## MgZr$_3$Ti$_2$ (P4/mmm), Mn atom occupying a Mg lattice site (Mn$_{Mg}$), 1 in 4
r²SCAN+rVV10 results
N(E) within ~0.4 eV of E$_F$: 1.120 states/eV per atom
spin polarization around the Fermi energy: -1.40 %
net spin magnetisation per cell: 4.242 μB
highest spin moment of any atom: 4.338 μB

## Zn$_4$S$_3$Te (Amm2)
PBE0-1/3 results
calculated largest spacing between adjacent energy levels near the Fermi level: 2.860 eV
calculated E$_{LUMO}$ − E$_{HOMO}$: 2.860 eV

## HfMoGe (Pnma), (001) surface, 4.1 Å film
BEEF-vdW results
remark: doubtful: it includes the strain energy of another functional's geometry
surface energy per unit area: 2.20 J/m2

## Ti$_2$Te$_3$ (C2/m)
r²SCAN+SOC results
remark: doubtful: it includes the strain energy of another functional's geometry
formation energy per atom: -0.81 eV per atom

## Cu$_4$MnSe$_4$ (I$\bar{4}$2m)
PET-OMat-S (machine-learned potential) results
modulus of rigidity (Hill average): 21.69 GPa
VRH Young's modulus: 58.24 GPa
C$_{11}$: 81.25 GPa
C$_{12}$: 48.56 GPa
C$_{13}$: 52.28 GPa
C$_{33}$: 87.68 GPa

## linzhiite (FeSi$_2$), (101) facet, 4.8 Å film
r2SCAN meta-GGA results
E$_{vac}$ − E$_F$: 4.53 eV
expt.: FeSi2 (Cmce): work function = 4.7 eV (film, ultraviolet photoelectron spectroscopy)

## Pb$_3$SnO$_6$ (R$\bar{3}$), (11$\bar{2}$0) facet, 5.9 Å film
DFT-LDA results
electron affinity (EA): 4.10 eV

## Cd$_5$S$_4$Se (Cm), neutral Cd monovacancy (V$_{Cd}$) (site 5 of 5), 30-atom cell
GGA-PBEsol results
remark: doubtful: the moment doesn't fit the electron count, so bands are partly filled on this k-mesh
net spin magnetisation per cell: 0.863 μB
highest spin moment of any atom: 0.102 μB

## YCu$_2$Zn$_3$ (P6/mmm), Gd atom occupying an Y lattice site (Gd$_{Y}$), 1 in 6
r2SCAN meta-GGA results
N(E) within ~0.4 eV of E$_F$: 0.438 states/eV per atom
spin polarization around the Fermi energy: -1.16 %
net spin magnetisation per cell: 7.409 μB
highest spin moment of any atom: 7.182 μB

## RbBaHgBi (F-43m), (110) surface, 11.9 Å film
MS-PBEl results
electron affinity (EA): 1.81 eV

## Al2NP (P3m1), Sn substituting for P (site 2 of 2), 1 in 8
r2SCAN meta-GGA results
a-axis length: 3.451 Å
c-axis lattice parameter: 11.77 Å
⟨d$_{NN}$⟩ (dopant site, 4-fold coordination): 2.597 Å
volume change per atom: 1.035 %

## HfSc$_8$Ge$_3$N$_3$ (Cm), far pair
HSE06 hybrid DFT results
remark: doubtful: it includes the strain energy of another functional's geometry
E(pair) − E(isolated defects): 0.302 eV

## SrPdZnGa2 (I-4m2)
GGA-PBEsol results
N(E) within ~0.4 eV of E$_F$: 0.494 states/eV per atom

## UPtSn (P$\bar{6}$2m), (10$\bar{1}$0) facet, 12.6 Å film
PBEsol+D3(BJ)-ATM results
E$_{vac}$ − E$_F$: 3.38 eV

## Zr$_2$TiC$_2$ (C2/m), neutral C monovacancy (V$_{C}$) (next to 1 Ti and 5 Zr), 30-atom cell
r2SCAN meta-GGA results
average outward displacement of the defect's nearest neighbors: 0.066 Å
greatest distance moved by any host atom: 0.088 Å

## Sc$_3$Ge$_2$ (R$\bar{3}$), Ti atom occupying a Sc lattice site (Ti$_{Sc}$) (13-fold site), 1 in 18
PET-OMat-S (machine-learned potential) results
energy of substitution: 0.50 eV

## MnIr$_5$, thin (010)-oriented layer, about 11 Å thick, with Rh for the outermost Ir
BEEF-vdW results
total magnetic moment per atom: 0.37 μB/atom

## Hf3Rh2CuGaAl2 (Amm2), (010) surface, 6.2 Å film
HISS results
remark: doubtful
N(E) within ~0.2 eV of E$_F$: 0.634 states/eV per atom

## U$_2$CrN$_3$ (Immm)
DFT-LDA results
remark: doubtful
cell volume per atom: 11.8 Å³/atom

## LaThPt4Si4 (C2/m), neutral Si vacancy (site 2 of 2), 30-atom cell
r2SCAN meta-GGA results
average outward displacement of the defect's nearest neighbors: 0.021 Å
greatest distance moved by any host atom: 0.242 Å

## Zr$_4$Ti$_2$NbBi (Amm2)
vdW-DF2 results
N(E) within ~0.4 eV of E$_F$: 1.276 states/eV per atom
mixing energy relative to Ti$_6$NbBi and Zr$_6$NbBi in the Amm2 structure: 6.184 meV per atom

## Ag$_2$AlAsS$_4$ (P1), Ge atom occupying an As lattice site (Ge$_{As}$), 1 in 4
r2SCAN meta-GGA results
net spin magnetisation per cell: 1 μB
highest spin moment of any atom: 0.183 μB

## In3Al2As4Sb (Imm2), (010) surface, 8.5 Å film
HSE06 hybrid DFT results
calculated direct gap E$_g$,dir: 1.378 eV

## Ba$_3$SrIr$_2$O$_9$ (P$\bar{3}$m1)
r2SCAN meta-GGA results
N(E) within ~0.4 eV of E$_F$: 0.268 states/eV per atom
spin polarization around the Fermi energy: -79.43 %
highest spin moment of any atom: 1.157 μB